La1 Pd1 Si1 Zn2 (I4mm) by MACE-MPA-0 (machine-learned potential) -> lowest optical phonon at the zone centre (negative if imaginary) 81.28 cm⁻¹
Sr4SbTe2Cl (I4/mmm), +2.4% biaxial strain in the (100) plane by r²SCAN50 -> calculated smallest direct gap 3.922 eV
ordered PbS0.2Te0.8 (R3m) by PET-OMat-S (machine-learned potential) (remark: doubtful: it relaxed to a cell whose proportions differ from the given one's by over 8%) -> volume 44 Å³ per atom
ordered Mg0.5Cd0.25Zn0.25O (P-4m2), +3% biaxial strain in the (001) plane by sX-LDA -> calculated smallest direct gap 2.791 eV
Hf4 Hg1 Pd1 (P4/mmm) by BLYP -> lowest optical phonon at the zone centre (negative if imaginary) 47.13 cm⁻¹
Hf1 S1 Se1 (Pnma) by PET-OMAD-S (machine-learned potential) -> bulk modulus 81 GPa
Mg2HgZnSe4 (I-42m) by DFT-PBEsol -> volume 26 Å³ per atom
Ag1 Ga1 S1 Te1 (I2_12_12_1) by DSH -> calculated band gap 1.8 eV
Cd2 Pb1 Se4 Zn1 (I-42m) by DFT (r2SCAN) -> hole mass (harmonic mean over directions) 0.621 m_e, highest zone-centre vibration of the computed cell 196.5 cm⁻¹
wurtzite CdS (P63mc), -2.25% uniaxial strain along [1-100] by hybrid DFT (HSE06) -> mean transverse strain 0.791 %
B6 Ga1 In2 (R-3m) by vdW-DF-cx+SOC -> density of states within about 0.2 eV of the Fermi level 0.279 states/eV per atom
Ge3 Si2 Sn1 (I-4m2), -2% uniaxial strain along [001] by WC -> volume 23 Å³ per atom
Cs2GaCl5 (I4mm) by hybrid DFT (HSE06) -> calculated smallest direct gap 4.934 eV
Ag3 As1 Se4 (P-43m), -0.8% biaxial strain in the (111) plane by DFT-PBEsol -> volume 25 Å³ per atom
Hg5 Ir2 (C2/m) by hybrid DFT (HSE06) -> lowest optical phonon at the zone centre (negative if imaginary) 40.00 cm⁻¹
Mo1 Ti3 (Immm) by DFT (r2SCAN) -> formation energy -0.1 eV per atom
cubic mercury(II) telluride (F-43m), +3% uniaxial strain along [111] by DFT (r2SCAN) -> energy relative to the unstrained cell 5.086 meV/atom, uniaxial stress, positive in tension 1.578 GPa
Cl2 O2 Sr2 Zn1 (I4/mmm) by HISS -> elastic constant C13 30.96 GPa, elastic constant C33 66.65 GPa, elastic constant C44 30.51 GPa, Poisson's ratio (Hill average) 0.257, longitudinal speed of sound in a polycrystal 4.970 km/s, transverse speed of sound in a polycrystal 2.841 km/s
Hf1 Pt1 Se6 Zr1 (P3m1) by optPBE-vdW -> formation energy -1.0 eV per atom
C1 Ge1 Ti2 (R3m) by hybrid DFT (HSE06) -> calculated band gap 0.0 eV [experimental value: C1 Ge1 Ti2 (P63/mmc): band gap = 0 eV (a metal, no gap)]
TaNbMoP3 (R3) by TM (remark: doubtful: it includes the strain energy of another functional's geometry) -> formation energy -0.9 eV per atom
Cu1 Ir2 Mg6 (P-3m1) by DFT (LDA) -> volume 16 Å³ per atom
Al2 Hf1 In2 V2 (Imm2) by r²SCAN-L -> density of states within about 0.4 eV of the Fermi level 0.596 states/eV per atom, energy of mixing from HfV2In4 and HfV2Al4 in the I4/mmm structure 46.59 meV/atom
Ca2PtGaO6 (R-3), at 16 GPa by MACE-MPA-0 (machine-learned potential) -> volume 11 Å³ per atom